According to mBEEF, zeta′-Au5Sn (+3% biaxial strain in (0001), no Poisson relaxation) (remark: doubtful: the k-mesh, or the interpolation on it, may be too coarse) has a density of states within about 0.2 eV of the Fermi level of 0.309 states/eV per atom.
At the HSE06 hybrid DFT level, CsMgBiCl6 [P312] (at 3 GPa) shows a calculated band gap of 4.83 eV.
According to r2SCAN meta-GGA, Ti3Cu4 [#139] (-1.6% [001] uniaxial strain) has a mean transverse strain of 0.551 %.
According to r2SCAN meta-GGA, calcite-type MnCO3 (-1% [0001] uniaxial strain) has a lattice constant a of 4.787 Å, a lattice constant c of 15.36 Å, a density of 3.758 g/cm³, a mean distance to the nearest neighbour of 1.470 Å, a shortest distance from O to its first shell of neighbours of 1.291 Å and a longest distance from O to its first shell of neighbours of 1.291 Å. Experimentally, unstrained MnCO3 (rhodochrosite, R-3c) has a = 4.78, c = 15.67 Å and a density of 3.6992 g/cm³ (X-ray).
At the HSE06 hybrid DFT level, Ni3Pt4Cu [#123] (+3% [001] uniaxial strain, lateral dimensions fixed) (remark: doubtful) shows an energy relative to the unstrained cell of 9.554 meV/atom and a uniaxial stress, positive in tension of 7.090 GPa.
According to r²SCAN+rVV10, HMnOI [#26] has a largest spin moment on one atom of 4.522 μB.
At the MACE-MPA-0+D3(BJ) (machine-learned potential) level, tetragonal YNbO4 [#88] shows a volume of 12.7 Å³ per atom. When YNbO4 (C2/c) is measured, the volume is 12.36 Å³/atom (diffraction).
According to r2SCAN meta-GGA, Ru3CoAl4 [#65] has a formation energy of -0.68 eV per atom.